Sn2Ge2Se2TeS (space group Pm) (2 + 2 superlattice) was studied in r²SCAN+rVV10, where its harmonic mean of the directional hole effective masses equals 0.464 m_e.
In experiments on BaO2 (I4/mmm), the formation enthalpy is -634.2 kJ/mol (298 K, Kubaschewski thermochemical tables). barium dioxide (space group Cmcm) was studied in DFT-PBEsol, where its formation energy from the elements equals -1.9 eV atom⁻¹.